Crystal, Space group, Case, Method, Remark, Highest optical phonon frequency at Γ [cm⁻¹], experimental value
Mo1 S2 Se6 W3, P3m1, -, rVV10, without LO-TO splitting, 397, -
orthorhombic perovskite LaGaO3, -, +1.2% shear deformation between [100] and [010], r2SCAN, without LO-TO splitting, 709, -
Cu2 P1 S4, I-42m, +2.4% (001) biaxial strain, PBEsol, without LO-TO splitting, 511, -
NaGaSe2S, Cm, -, PBEsol, doubtful: it relaxed to a cell whose proportions differ from the given one's by over 8%; without LO-TO splitting, 332, -
VB2, R-3m, -0.8% uniaxial strain along [0001], PBEsol, without LO-TO splitting, 1004, -
Ni-Ru-Al compound NiRuAl2, I-4m2, -, MACE-MPA-0 (machine-learned potential), without LO-TO splitting, 328, -
zinc vanadium oxide (ZnV2O6), Amm2, P = 8 GPa, PBEsol, without LO-TO splitting, 1064, "ZnV2O6 (C2/m) at ambient pressure: highest zone-centre phonon 914 cm⁻¹ (powder, Raman)"
B1 In3 N3 P1, P3m1, -, N12, without LO-TO splitting, 944, -
C2 Ge2 Pb3 Sn1, Pmm2, +0.8% (001) biaxial strain, r2SCAN, without LO-TO splitting, 454, -
Cd2Zn2Se3Te, Pm, +4.5% shear strain between [001] and [010], r2SCAN, without LO-TO splitting, 206, -
BaCaTe2, R-3m, -, PBEsol, without LO-TO splitting, 184, -
hafnium aluminum silicide (Hf2AlSi2), Immm, -, HSE06, without LO-TO splitting, 453, -
calcium lanthanum aluminum nitride (Ca2LaAlN), P4/mmm, -, HISS, without LO-TO splitting, 248, -
Ca4SnAs, P4/mmm, -, BEEF-vdW, without LO-TO splitting, 191, -
In2Al3As2Sb3, R3m, -1.5% biaxial strain in the (0001) plane, HSE06, without LO-TO splitting, 367, -
gadolinium copper oxide (GdCuO2), P6_3/mmc, -, HSE06, without LO-TO splitting, 722, -
magnesium sulfide (MgS), P4_2/mnm, -, r2SCAN, without LO-TO splitting, 368, MgS (Fm-3m): highest zone-centre phonon 240 cm⁻¹ (infrared spectroscopy)
solid hydrogen peroxide (HO), P41212, +2.4% biaxial strain in the (110) plane, LDA, without LO-TO splitting, 2547, -
ZrSnSe2Te2, P3m1, -, rVV10, without LO-TO splitting, 214, -
Al1 As1 Te1 Zn1, R3m, -, r2SCAN, without LO-TO splitting, 336, -
Zr-In-Ga compound ZrIn2Ga, I4/mmm, P = 1.5 GPa, PET-MAD-S 1.6 (machine-learned potential), without LO-TO splitting, 197, -
alpha-CF4, C2/c, -, r²SCAN+D3(BJ), without LO-TO splitting, 1290, -
Pb5 S4 Te1, R-3m, "biaxially strained by +2% in the (11-20) plane, cell otherwise fixed", r2SCAN, without LO-TO splitting, 220, -
Al3 Au2 Hf1 Ni1 Ti2, Amm2, -, MACE-MPA-0 (machine-learned potential), without LO-TO splitting, 329, -
V3PtN, Pm-3m, -, r2SCAN, without LO-TO splitting, 708, -
Hf-Cu compound HfCu2, P6/mmm, -, SG4, without LO-TO splitting, 247, -
InBPSb, Pmm2, -, HSE12s, without LO-TO splitting, 800, -
Li3ScAs2, P-3m1, -, PBEsol, without LO-TO splitting, 480, -
scandium iodide (ScI3), R-3, +3% (0001) biaxial strain, LDA, without LO-TO splitting, 253, -
barium zinc germanide (Ba2ZnGe), Amm2, -, MACE-MPA-0 (machine-learned potential), without LO-TO splitting, 148, -
Rh-Co compound Rh7Co, Fm-3m, -, MACE-MPA-0 (machine-learned potential), not the ground state; without LO-TO splitting, 235, -
MoSi2-type Ti2Pd, -, "biaxially strained by -4.5% in the (100) plane, cell otherwise fixed", r2SCAN, without LO-TO splitting, 357, -